At the PBEsol level, intermetallic TaNb2Mo2Rh (I4mm, tetragonal) (at p = 4 GPa) (remark: without LO-TO splitting) shows a maximum zone-center phonon frequency (no LO-TO splitting) of 264 cm-1. As measured, BeSe (F-43m) has a highest zone-centre phonon of 501 cm⁻¹ (film, Raman scattering). At the GFN1-xTB (tight binding) level, beryllium selenide (P4/nmm, tetragonal) (-0.5% uniaxial deformation along [100]) (remark: without LO-TO splitting) shows a maximum zone-center phonon frequency (no LO-TO splitting) of 505 cm-1. According to PBEsol, Ba4La2AlInO2 (I4/mmm, tetragonal) (remark: without LO-TO splitting) has a maximum zone-center phonon frequency (no LO-TO splitting) of 307 cm-1. According to PBEsol, K3ClI2 (P-3m1, trigonal) (remark: without LO-TO splitting) has a maximum zone-center phonon frequency (no LO-TO splitting) of 150 cm-1. According to rVV10, Sr2MgI6 (strontium magnesium iodide) (C2/m, monoclinic) (remark: without LO-TO splitting) has a maximum zone-center phonon frequency (no LO-TO splitting) of 205 cm-1. According to PBEsol, KBaBiI6 (potassium barium bismuth iodide) (P312, trigonal) (remark: without LO-TO splitting) has a maximum zone-center phonon frequency (no LO-TO splitting) of 118 cm-1. At the PBEsol level, GePb4C (Cm) (remark: without LO-TO splitting) shows a maximum zone-center phonon frequency (no LO-TO splitting) of 598 cm-1. At the HSEsol level, Al4Sb3As (R-3m, rhombohedral) (remark: without LO-TO splitting) shows a maximum zone-center phonon frequency (no LO-TO splitting) of 290 cm-1. Experimentally, MgO (Fm-3m) has a highest zone-centre phonon of 396 cm⁻¹ (rocksalt, single crystal, 300 K, infrared spectroscopic ellipsometry). According to r2SCAN, magnesium oxide (remark: without LO-TO splitting) has a maximum zone-center phonon frequency (no LO-TO splitting) of 399 cm-1. According to PBEsol, Mg4NbO5 (magnesium niobium oxide) (I4/m, tetragonal) (remark: without LO-TO splitting) has a maximum zone-center phonon frequency (no LO-TO splitting) of 559 cm-1. According to PET-OMat-S (machine-learned potential), LaNi2Ge (lanthanum nickel germanide) (R-3m, rhombohedral) (remark: without LO-TO splitting) has a maximum zone-center phonon frequency (no LO-TO splitting) of 247 cm-1. According to PBEsol, calcium pyrovanadate (P-1, triclinic) ((001) in-plane biaxial strain of +1%) (remark: without LO-TO splitting) has a maximum zone-center phonon frequency (no LO-TO splitting) of 919 cm-1. At the PBE0 level, cubic manganese hexafluorozirconate (remark: without LO-TO splitting) shows a maximum zone-center phonon frequency (no LO-TO splitting) of 644 cm-1. At the PBEsol level, ScSnTe (scandium tin telluride) (P4/nmm, tetragonal) (at p = 2 GPa) (remark: without LO-TO splitting) shows a maximum zone-center phonon frequency (no LO-TO splitting) of 210 cm-1. At the PBEsol level, AgHg2InS4 (I-42m) (+2% uniaxial strain along [001]) (remark: without LO-TO splitting) shows a maximum zone-center phonon frequency (no LO-TO splitting) of 297 cm-1. Measurements on unstrained BaO (Fm-3m) find a highest zone-centre phonon of 146 cm⁻¹ (infrared TO mode). At the vdW-DF2 level, BaO (P63mc) (on the lattice of PbO) (remark: without LO-TO splitting) shows a maximum zone-center phonon frequency (no LO-TO splitting) of 378 cm-1. At the PET-OMat-S (machine-learned potential) level, ZrPt2O6 (zirconium platinum oxide) (P-31m, trigonal) (remark: without LO-TO splitting) shows a maximum zone-center phonon frequency (no LO-TO splitting) of 702 cm-1. At the HSE06 level, intermetallic Mn2CoGa (F-43m, cubic) ((111) in-plane biaxial strain of +2.4%) (remark: doubtful; without LO-TO splitting) shows a maximum zone-center phonon frequency (no LO-TO splitting) of 240 cm-1. At the PBEsol level, Cs3RbAu2As2 (cesium rubidium gold arsenide) (Pm, monoclinic) (remark: without LO-TO splitting) shows a maximum zone-center phonon frequency (no LO-TO splitting) of 207 cm-1. At the PET-OMat-S (machine-learned potential) level, Cu4ZnGe2 (copper zinc germanide) (P4/mmm, tetragonal) (remark: without LO-TO splitting) shows a maximum zone-center phonon frequency (no LO-TO splitting) of 238 cm-1. According to PET-OMat-S (machine-learned potential), PdPtTe2 (palladium platinum telluride) (Pmmm, orthorhombic) (remark: without LO-TO splitting) has a maximum zone-center phonon frequency (no LO-TO splitting) of 212 cm-1. At the PBEsol level, B7NP6 (R3, rhombohedral) (remark: without LO-TO splitting) shows a maximum zone-center phonon frequency (no LO-TO splitting) of 861 cm-1. At the PET-MAD-S 1.6 (machine-learned potential) level, Mg5ZnS2Te4 (P3m1) (+2.4% biaxial strain in the (0001) plane) (remark: without LO-TO splitting) shows a maximum zone-center phonon frequency (no LO-TO splitting) of 369 cm-1. At the PBEsol level, GaAl4As5 (I-4) (remark: without LO-TO splitting) shows a maximum zone-center phonon frequency (no LO-TO splitting) of 353 cm-1. According to rVV10, TeSe3O8 (Ama2) (remark: without LO-TO splitting) has a maximum zone-center phonon frequency (no LO-TO splitting) of 834 cm-1. According to r2SCAN, intermetallic Ag2Cu (I4/mcm, tetragonal) (remark: without LO-TO splitting) has a maximum zone-center phonon frequency (no LO-TO splitting) of 263 cm-1. At the HSE06 level, CsRb2NbSe3Te (Cm) (remark: without LO-TO splitting) shows a maximum zone-center phonon frequency (no LO-TO splitting) of 324 cm-1. According to r2SCAN, GeSSe (I212121, orthorhombic) (remark: without LO-TO splitting) has a maximum zone-center phonon frequency (no LO-TO splitting) of 382 cm-1. At the Stillinger-Weber (force field) level, Cd2Zn2S3Te (R3m, rhombohedral) (-3% biaxial strain in (0001), no Poisson relaxation) (remark: without LO-TO splitting) shows a maximum zone-center phonon frequency (no LO-TO splitting) of 479 cm-1. At the SevenNet-l3i5 (machine-learned potential) level, HfTa2TiN2 (Pm) (remark: without LO-TO splitting) shows a maximum zone-center phonon frequency (no LO-TO splitting) of 521 cm-1. According to MACE-MPA-0 (machine-learned potential), TaMo3 (Immm) (remark: without LO-TO splitting) has a maximum zone-center phonon frequency (no LO-TO splitting) of 240 cm-1. According to PBEsol, La6IrO12 (lanthanum iridium oxide) (R-3, rhombohedral) (remark: without LO-TO splitting) has a maximum zone-center phonon frequency (no LO-TO splitting) of 660 cm-1.